Formula	Symmetry	Theory	Remark	ω_max(Γ) [cm-1]	measured
MgHgSn2P4	I-4	PET-OMAD-S (machine-learned potential)	without LO-TO splitting	366	-
Ag3HfH7	Fmm2	SevenNet-l3i5 (machine-learned potential)	doubtful: it relaxed to a cell whose proportions differ from the given one's by over 8%; without LO-TO splitting	1650	-
C14H8S6	P21/c	HSE06+D3(BJ)	doubtful: the cell isn't fully relaxed; without LO-TO splitting	3284	-
VSn2O6	P42/mnm	PET-OMat-S (machine-learned potential)	not the ground state; without LO-TO splitting	723	-
AuCuSb	F-43m	optB88-vdW	without LO-TO splitting	144	-
GaAl7N2As6	Pm	PET-OMAD-S (machine-learned potential)	without LO-TO splitting	635	-
Ba2Zn2AsSbF2	P4mm	PBEsol	without LO-TO splitting	255	-
V3NbCo2	P4/mmm	PBEsol	without LO-TO splitting	280	-
CaLaGaPb	Amm2	PBEsol	without LO-TO splitting	167	-
LaPt4Ag	F-43m	HSE06	without LO-TO splitting	230	-
GdSbO4	P2/c	PET-OMat-S (machine-learned potential)	without LO-TO splitting	698	-
Ti3WCu2	P4/mmm	PET-MAD-S 1.6 (machine-learned potential)	without LO-TO splitting	260	-
Au2CdGeS4	I-42m	PBEsol	without LO-TO splitting	346	-
Ti3V3MoMn	R-3	PBEsol	without LO-TO splitting	324	-
SrAlGeH	P3m1	r2SCAN	without LO-TO splitting	1307	highest zone-centre phonon 1220 cm⁻¹ (powder, FT-IR absorption in a KBr pellet)
Ti3Pd3Ge2Si	Imm2	SevenNet-l3i5 (machine-learned potential)	without LO-TO splitting	279	-
Ag8Si	I4/mmm	MACE-MPA-0 (machine-learned potential)	without LO-TO splitting	142	-
SrScAgTe3	Cmcm	PBEsol	without LO-TO splitting	210	-
zinc metasilicate	Pnma	PBEsol	without LO-TO splitting	816	-
Ag8In3	C2/m	MACE-MPA-0 (machine-learned potential)	without LO-TO splitting	130	-
half-Heusler HfPtPb	-	LDA	without LO-TO splitting	158	-
Hf6ZnBi2	P-62m	PBEsol	without LO-TO splitting	258	-
Na4IrS4	C2/m	HSE06	not the ground state; without LO-TO splitting	403	-
ZnCd3STe3	P3m1	PET-OMat-S (machine-learned potential)	without LO-TO splitting	261	-